Benchmark for C5H4CdN2O5 (P21/c)

Volume. Experiment gives 9.79 Å³/atom (295 K, diffraction). Calculations give 9.36 Å³/atom with r2SCAN+rVV10.